Computed values

crystal & symmetry & case & functional & remark & result & experiment \\
\hline
Li₂SiS₃ & Cmc2₁ & P = 2 GPa & evGW0@PBEsol & - & calculated Eg 4.94 eV & - \\
TiNiCo₄ & F-43m & - & PBEsol+DMFT & - & max. long-lived d moment (PM state) 0.558 Bohr magnetons; maximum equal-time d-shell moment 1.620 Bohr magnetons; QP mass enhancement 1.997 & - \\
Cd₂Zn₃SSe₄ & R3m & (11-20) biaxial strain, ε = -3% & r²SCAN & without LO-TO splitting & highest phonon wavenumber at q = 0 (without LO–TO splitting) 332 cm^-1 & - \\
beryllium fluoride (BeF₂) & I-42d & - & HSE06 & - & cell volume per atom 13.4 Å^3/atom & BeF2 (P6222): volume = 12.43 Å³/atom (diffraction) \\
FrAgF₅ & C2/m & - & PET-MAD-S 1.6 (machine-learned potential) & - & cell volume per atom 18.4 Å^3/atom & - \\
MnHfN₂ & P3m1 & same cell size and shape as ZnHfN₂ & r²SCAN & - & density of states within about 0.2 eV of the Fermi energy 0.138 states/eV per atom; spin polarisation of the electronic states near the Fermi level 44.94 %; highest spin magnetic moment among all atomic sites 3.921 Bohr magnetons & - \\
Y₄Cu₄O₄SSe₃ & P4mm & - & r²SCAN & - & E_form -2.21 eV atom⁻¹ & - \\
NaSr₂LaSe₄ & P2/m & (001) biaxial strain, ε = -0.5% & vdW-DF-cx & - & calculated lowest direct bandgap 1.478 eV & - \\
Co3Pt6CuNi2 & C2/m & - & PBEsol & - & net magnetization 0.70 μB/atom & - \\
HfTeHI & Cm & - & HSE06+D3 & - & lattice parameter a 3.714 angstrom; c lattice constant 22.50 angstrom; volumetric mass density 8.044 g/cc; average nearest-neighbour interatomic distance 2.519 angstrom; average nearest-neighbor distance around Te (CN = 6) 2.883 angstrom & - \\
HfNiCuIn & F-43m & (001) biaxial strain, ε = -1% & r²SCAN & without LO-TO splitting & highest phonon wavenumber at q = 0 (without LO–TO splitting) 186 cm^-1 & - \\
NbAgCu₄ & F-43m & - & HSE06 & without LO-TO splitting & highest phonon wavenumber at q = 0 (without LO–TO splitting) 342 cm^-1 & - \\
Au2Al2Se3Te & C2 & - & HSE06 & - & calculated Eg 1.92 eV & - \\
Sc₄AsSe₃ & Cmmm & (001) biaxial strain, ε = +2% & r²SCAN & - & lattice parameter a 7.911 angstrom; unit-cell parameter b 11.17 angstrom; c lattice constant 3.805 angstrom; volumetric mass density 4.857 g/cc; average nearest-neighbour interatomic distance 2.710 angstrom; min. Se–1NN distance 2.747 angstrom & - \\
KYO₂ & P6₃/mmc & - & PBEsol & without LO-TO splitting & highest phonon wavenumber at q = 0 (without LO–TO splitting) 507 cm^-1 & - \\
AgNi₂Si & I4/mcm & - & MACE-MPA-0 (machine-learned potential) & - & cell volume per atom 12.9 Å^3/atom & - \\
orthorhombic platinum monogermanide & - & - & SevenNet-0 (machine-learned potential) & without LO-TO splitting & highest phonon wavenumber at q = 0 (without LO–TO splitting) 195 cm^-1 & - \\
LiIrSe2 & R-3m & on the lattice of LiIrS2 & HSE06 & without LO-TO splitting & highest phonon wavenumber at q = 0 (without LO–TO splitting) 289 cm^-1 & - \\
rhombohedral Al4C3 & R-3m & +2% biaxial strain in the (10-10) plane & r²SCAN & - & E_strained − E_unstrained 10.38 meV per atom; half-trace of the in-plane stress tensor (compression negative) 7.101 GPa & - \\
Sn₃SiGe₄ & Amm2 & (100) biaxial strain, ε = +1% & r²SCAN & - & calculated Eg 0.00 eV & - \\
NbTiSi₂ & Amm2 & - & PET-MAD-S 1.6 (machine-learned potential) & - & bulk modulus 166 GPa & - \\
RuRh₅ & Cmmm & - & MACE-MPA-0 (machine-learned potential) & - & polycrystalline shear modulus in the Voigt-Reuss-Hill approximation 159.1 GPa; Hill-averaged Young's modulus 406.3 GPa; Poisson's ratio (Voigt–Reuss–Hill average) 0.277; longitudinal wave velocity of the polycrystalline aggregate 6.535 km/s; S-wave velocity of the polycrystalline material 3.631 km/s; elastic Debye temperature θD 498.1 K & - \\
GaIn₄As₅ & Cm & - & MACE-MPA-0 (machine-learned potential) & - & cell volume per atom 28.5 Å^3/atom & - \\
CsLiZnO₂ & P3m1 & - & WC & - & cell volume per atom 14.5 Å^3/atom & - \\
Cd₂Sc₂O₅ & R3m & - & PBEsol & - & electron band mass 0.31 m_0 & - \\
CsKBe₂Br₆ & Cm & (100) biaxial strain, ε = -1.5% & r²SCAN & - & frequency of the lowest Γ-point optical mode (negative values denote imaginary frequencies) 15.79 cm^-1; relative permittivity εr (electronic contribution, averaged over directions) 2.791; mean long-wavelength refractive index 1.671 & - \\
Y3Pt2CuAl3 & P-62m & - & PBEsol & - & bulk modulus 110 GPa & - \\
Nb₂PdSi₂ & Immm & -1.5% uniaxial deformation along [100] & r2SCAN-L & - & density of states within about 0.2 eV of the Fermi energy 0.343 states/eV per atom; E_strained − E_unstrained 2.346 meV per atom; axial stress under uniaxial loading (tensile positive) -3.185 GPa & - \\
ScPd₂Mg₂ & P-3m1 & same cell size and shape as ScPd₂In₂ & r²SCAN & - & ρab (phonon-limited, 300 K) 15.44 μΩ-cm; phonon-limited resistivity along the c axis at 300 K 15.05 μΩ-cm; dimensionless electron–phonon coupling λel-ph 0.339; electron mean free path λ (300 K) 8.638 nm & - \\
Na₂ZnSnSe₂S₂ & C2 & - & PET-OMat-S (machine-learned potential) & - & bulk modulus 33 GPa & - \\
Cu3Au-type Ni₃In & - & - & WC & - & density of states within about 0.2 eV of the Fermi energy 1.028 states/eV per atom; Fermi-surface average of vF 2.313 10⁵ m/s; spin polarisation of the electronic states near the Fermi level -47.40 %; highest spin magnetic moment among all atomic sites 0.254 Bohr magnetons & - \\
ZnAu2Sn & Fm-3m & - & r²SCAN & - & density of states within about 0.2 eV of the Fermi energy 0.373 states/eV per atom; Fermi-surface average of vF 12.01 10⁵ m/s; direction-averaged Drude plasma frequency 8.679 eV; ρ × λ (directional average) 8.062 10⁻¹⁶ Ω m² & - \\